Simulation summary

tetrataenite (FeNi), (001) plane strained biaxially by +1% by PBEsol => net spin moment 1.6 μ_B/atom; vs measured: unstrained Fe0.5Ni0.5 (alloy, Fm-3m): saturation moment per atom 1.69 μB (experimental value quoted from Swartzendruber et al.)
MoSeTe, freestanding sheet by LAK (remark: doubtful) => E_vac − E_CBM 3.3 eV
antiperovskite Fe₃AlC, -2.25% (110) biaxial strain, out-of-plane dimension fixed by PBE (remark: doubtful) => strain energy 15.13 meV atom⁻¹, mean in-plane stress σ_∥ (positive = tensile) -11.33 GPa
wurtzite beryllium sulfide by HSE06@PBE => calculated direct gap E_g,dir 6.267 eV
gallium telluride (GaTe), freestanding sheet, isotropic in-plane strain of -1% by PBEsol => E_vac − E_CBM 3.5 eV
trigonal Pb₃S₂Se in P3̄m1, #164 by HSE06 => calculated direct gap E_g,dir 0.475 eV
double perovskite Ba₂LaIrO₆ in R3̄, #148, (0001) plane strained biaxially by +1.2% by revPBE => DOS within ~0.2 eV of E_F 0.376 states/eV per atom, spin polarisation near the Fermi level -93.02 %, highest spin magnetic moment among all atomic sites 1.150 μB
monoclinic PtNi₃SiGe₃ in Pm, #6, -2.4% (001) biaxial strain, out-of-plane dimension fixed by PET-OMat-S (machine-learned potential) => strain energy 17.89 meV atom⁻¹, mean in-plane stress σ_∥ (positive = tensile) -8.997 GPa